{"formula": "orthorhombic Hg₃CdS₃Se", "sg": "Amm2, #38", "xc": "r2SCAN", "atomic volume [Å^3/atom]": 27}
{"formula": "cubic NiPdMnGe", "sg": "F-43m, #216", "xc": "PBEsol", "formation energy from the elements [eV atom⁻¹]": -0.2}
{"formula": "inverse perovskite Sr₃NSb", "xc": "GW (G0W0@PBE)", "theoretical energy band gap [eV]": 0.6, "experiment": "optical gap = 1.15 eV (at an unstated temperature, by diffuse reflectance, on a powder)"}
{"formula": "monoclinic SnZrAs₂I₂", "sg": "P2/m, #10", "case": "biaxially strained by +3% in the (100) plane, cell otherwise fixed", "xc": "PBE+D3(BJ)", "density of electronic states g(E) within roughly 0.2 eV on either side of the Fermi level [states/eV per atom]": 0.636, "mean in-plane stress (negative in compression) [GPa]": 1.400}
{"formula": "Al₆Se₅S", "case": "two-dimensional structure", "xc": "r2SCAN", "electron affinity [eV]": 3.8}
{"formula": "rhombohedral NiCoSi₄", "sg": "R-3m, #166", "case": "+1% isotropic strain within the (10-10) plane", "xc": "PBEsol", "unit cell dimension a [Å]": 3.755, "c [Å]": 37.44, "density [g/cm3]": 4.967, "avg. NN distance rNN [Å]": 2.288, "shortest Co–X distance (X in the first shell) [Å]": 2.262, "longest Co bond length in the first coordination shell [Å]": 2.332}
{"formula": "trigonal Al₃B₅N₈", "sg": "P3m1, #156", "xc": "PET-OMat-S (machine-learned potential)", "remark": "doubtful: it includes the strain energy of another functional's geometry", "formation energy from the elements [eV atom⁻¹]": -0.6}
{"formula": "indium(III) arsenide", "xc": "PBEsol", "unit cell dimension a [Å]": 6.088, "density [g/cm3]": 5.585, "avg. NN distance rNN [Å]": 2.636, "shortest As–X distance (X in the first shell) [Å]": 2.636, "longest As bond length in the first coordination shell [Å]": 2.636, "experiment": "a = 6.058 Å (zincblende, ambient conditions), density = 5.68 g/cm³ (300 K)"}